How well do first-principles methods describe C6H18ClN3O7S (P31c)?

Volume
- calculated, r2SCAN+rVV10: 7.82 Å³/atom
- lab: 8.16 Å³/atom (300 K, diffraction)